DFT results

HSE06+BSE predicts that the scandium zinc aluminum oxide ScZnAlO4 [R3m] has a binding energy of the lowest zero-momentum exciton of 0.485 eV, an E_opt (first bright exciton) of 4.581 eV and a refractive index n at 589 nm with electron-hole interaction of 2.003.
HSE06 hybrid DFT predicts that Cs5CuO2Te [P4/mmm] (under 1.5 GPa) has a theoretical minimum vertical band gap of 1.996 eV.
DFT (PBEsol) predicts that the barium titanium tantalum oxide Ba2TiTaO6 [P4/mmm] (in the Ba2ZrTaO6 lattice) has a phonon-limited in-plane resistivity ρab at 300 K of 35.38 uOhm cm, a phonon-limited resistivity along the c axis at 300 K of 42.47 uOhm cm, a total EPC strength λ of 0.307 and a mean free path of electrons at 300 K of 6.091 nm.
MACE-MPA-0 (machine-learned potential) gives AgSn2 intermetallic [P63/mmc] a formation energy from the elements of 0.08 eV per atom.
r2SCAN meta-GGA gives the potassium gallium selenide KGaSe2 [C2/c] (ε_biax = +1.6% in the (001) plane) a lowest Γ-point phonon frequency excluding acoustic modes (imaginary reported as negative) of 24.08 1/cm, an average ε∞ of 4.114 and a long-wavelength refractive index n∞ averaged over polarisation directions of 2.028.
Measurements on AlSb (F-43m) find a volume of 28.86 Å³/atom (diffraction). SCAN+rVV10 predicts that aluminum antimonide [P42/mnm] has a volume of 30.7 Å³ per atom.
HSE06 hybrid DFT predicts that Ti2Ta3 intermetallic [C2/m] has an average DOS within approximately ±0.2 eV of the Fermi level of 0.995 states/eV per atom, a modulus of rigidity (Hill average) of 56.74 GPa, an isotropic Young's modulus in the Voigt–Reuss–Hill (VRH) scheme of 152.9 GPa, a Hill-averaged Poisson ratio of 0.347, an isotropic aggregate VP of 4.505 km/s and a speed of sound (shear waves, polycrystal) of 2.181 km/s.
r2SCAN meta-GGA predicts that CsAlS2 [Ama2] (remark: without LO-TO splitting) has a highest-frequency Γ mode without LO–TO splitting of 528 1/cm.